DFT results

DFT-r2SCAN run on Cd4S3Te (No. 115), phosphorus replacing sulfur (site 2 of 2), 1 of 12 replaced finished: lattice parameter a = 4.253 Å, cell length c = 12.22 Å, average distance from the impurity site to the 4 nearest atoms = 2.490 Å, volume change per atom = 0.040 %
DFT-r2SCAN run on TiCu3 intermetallic (No. 194), zinc replacing copper, 1 of 18 replaced finished: lattice parameter a = 5.359 Å, cell length c = 4.176 Å, average distance from the impurity site to the 12 nearest atoms = 2.648 Å, volume change per atom = 0.744 %
DFT-r2SCAN run on hafnium zirconium tin nitride HfZr3Sn2N2 (No. 156), sodium replacing zirconium (site 1 of 3), 1 of 12 replaced finished: lattice parameter a = 3.301 Å, cell length c = 14.61 Å, average distance from the impurity site to the 3 nearest atoms = 2.369 Å, volume change per atom = 0.350 %
DFT-PBEsol run on Ta2CrB6 (P6/mmm) finished: lattice parameter a = 3.065 Å, cell length c = 9.452 Å
DFT-r2SCAN run on rock-salt InTe finished: lattice parameter a = 6.229 Å [measured: a = 6.16 Å (diffraction)]
DFT-PBEsol run on manganese titanium sulfide Mn2TiS4 (No. 8) finished: lattice parameter a = 11.91 Å, unit-cell edge length b = 3.199 Å, cell length c = 5.717 Å, theoretical density = 4.824 g/cm³, average nearest-neighbour interatomic distance = 2.266 Å, angle β between the conventional lattice vectors a and c = 115.4 deg
DFT-r2SCAN run on Ti3Ni4 intermetallic (No. 148) finished: lattice parameter a = 11.15 Å, cell length c = 5.010 Å [measured: a = 11.177, c = 5.058 Å (293 K, diffraction)]
DFT-r2SCAN run on NbMo3Al2C2 (P3m1) finished: lattice parameter a = 3.037 Å, cell length c = 13.57 Å
DFT-r2SCAN run on tungsten molybdenum chromium carbide W2Mo2CrC5 (No. 38) finished: lattice parameter a = 2.795 Å, unit-cell edge length b = 2.880 Å, cell length c = 24.81 Å
DFT-r2SCAN run on Mg2RuGa intermetallic (No. 194), silver replacing ruthenium, 1 of 8 replaced finished: lattice parameter a = 4.345 Å, cell length c = 8.696 Å, average distance from the impurity site to the 3 nearest atoms = 2.637 Å, volume change per atom = 1.502 %
DFT-r2SCAN run on WC-type NbN, rhenium replacing niobium, 1 of 18 replaced finished: lattice parameter a = 2.947 Å, cell length c = 2.870 Å, average distance from the impurity site to the 6 nearest atoms = 2.193 Å, volume change per atom = -0.624 %
DFT-HSE06 run on Ba4As2ClI (No. 10), bromine replacing chlorine, 1 of 4 replaced finished: lattice parameter a = 8.319 Å, unit-cell edge length b = 4.800 Å, cell length c = 8.512 Å, average distance from the impurity site to the 6 nearest atoms = 3.619 Å, volume change per atom = 0.541 %